{"compound": "Al4 Ba2 Ga3 Si1", "space_group": "P4̄m2", "method": "r2SCAN+D3(BJ)", "volume [Å³ per atom]": 22.1}
{"compound": "Ag1 Au1 Ca1 Y1", "space_group": "F4̄3m", "method": "GGA-PBEsol", "volume [Å³ per atom]": 22.7}
{"compound": "Co4 Ir4 Nb1 Ti3", "space_group": "Imm2", "method": "SevenNet-0 (machine-learned potential)", "volume [Å³ per atom]": 13.5}
{"compound": "Cr4MoWS4Se8", "space_group": "Cm", "method": "rVV10", "remark": "doubtful", "volume [Å³ per atom]": 19.8}
{"compound": "RbPt2S3", "space_group": "R-3m", "method": "HSE", "volume [Å³ per atom]": 24.6}
{"compound": "PdPtNi2GeTi", "space_group": "P4mm", "method": "r²SCAN", "volume [Å³ per atom]": 14.0}
{"compound": "ZrTi2MoZn2", "space_group": "Cmmm", "method": "r²SCAN", "volume [Å³ per atom]": 16.6}
{"compound": "cobaltite (cobalt sulfarsenide)", "method": "r²SCAN", "volume [Å³ per atom]": 14.3, "lab value": "volume 14.51 Å³/atom (diffraction)"}
{"compound": "CdAl4SbAs3Se", "space_group": "Pm", "method": "r²SCAN", "volume [Å³ per atom]": 25.1}
{"compound": "Ir4Co", "space_group": "R-3m", "method": "GGA-PBEsol", "volume [Å³ per atom]": 13.4}
{"compound": "Br6 Ca1 Mg1 Na2", "space_group": "R3", "method": "PET-MAD-S 1.6 (machine-learned potential)", "volume [Å³ per atom]": 29.0}
{"compound": "In1 Pd2 Ti1", "space_group": "P6₃/mmc", "method": "r²SCAN", "volume [Å³ per atom]": 17.3}
{"compound": "TiS3", "space_group": "Cmcm", "method": "MACE-MPA-0+D3(BJ) (machine-learned potential)", "volume [Å³ per atom]": 18.2, "lab value": "TiS3 (P21/m): volume 18.12 Å³/atom (293 K, diffraction)"}
{"compound": "Cd2SnO4", "space_group": "Pbam", "method": "MACE-MPA-0+D3(BJ) (machine-learned potential)", "volume [Å³ per atom]": 12.9, "lab value": "volume 12.51 Å³/atom (diffraction)"}
{"compound": "Ta1 W5", "space_group": "C2/m", "method": "GGA-PBEsol", "volume [Å³ per atom]": 15.9}
{"compound": "SiGe5C4", "space_group": "Cm", "method": "GGA-PBEsol", "volume [Å³ per atom]": 13.2}
{"compound": "Bi1 N2 Sb1 Sr6", "space_group": "Fm3̄m", "method": "GGA-PBEsol", "volume [Å³ per atom]": 27.5}
{"compound": "Co1 Fe7", "space_group": "P4/mmm", "method": "rSCAN", "volume [Å³ per atom]": 11.5}
{"compound": "IrPd2Sn4", "space_group": "R-3m", "method": "r²SCAN", "volume [Å³ per atom]": 21.0}
{"compound": "Ag1 Co3 Nb1 Ni1", "space_group": "R3m", "method": "PET-OMat-S (machine-learned potential)", "volume [Å³ per atom]": 12.8}
{"compound": "Ag1 Cd2 Cu3 I8", "space_group": "C2", "method": "HSE", "volume [Å³ per atom]": 35.7}
{"compound": "wolframite-type indium tantalate", "method": "MACE-MPA-0+D3(BJ) (machine-learned potential)", "volume [Å³ per atom]": 12.3, "lab value": "volume 11.98 Å³/atom (diffraction)"}
{"compound": "CsRbPbCd2Se4", "space_group": "Cm", "method": "r²SCAN", "volume [Å³ per atom]": 32.6}
{"compound": "Ba4Pd8As4Bi3Sb", "space_group": "Amm2", "method": "r²SCAN", "volume [Å³ per atom]": 23.8}
{"compound": "Ag4 Au1", "space_group": "I4/mmm", "method": "GGA-PBEsol", "volume [Å³ per atom]": 16.7}
{"compound": "La2 Sc3", "space_group": "R3̄m", "method": "r²SCAN", "volume [Å³ per atom]": 28.9}
{"compound": "MgHgBeS3", "space_group": "P3m1", "method": "GGA-PBEsol", "volume [Å³ per atom]": 20.5}
{"compound": "In2 La1 Pd8", "space_group": "P1̄", "method": "PET-OMat-S (machine-learned potential)", "volume [Å³ per atom]": 17.7}
{"compound": "Co2 Ni5 Pd1", "space_group": "R3m", "method": "r²SCAN", "volume [Å³ per atom]": 11.2}
{"compound": "barium platinate", "space_group": "C2/m", "method": "MACE-MPA-0+D3(BJ) (machine-learned potential)", "volume [Å³ per atom]": 15.6}
{"compound": "L12 Ag₃Au", "space_group": "Pm3̄m", "method": "r²SCAN", "volume [Å³ per atom]": 17.4}
{"compound": "Hf5 In2", "space_group": "C2/m", "method": "MACE-MPA-0 (machine-learned potential)", "volume [Å³ per atom]": 22.2}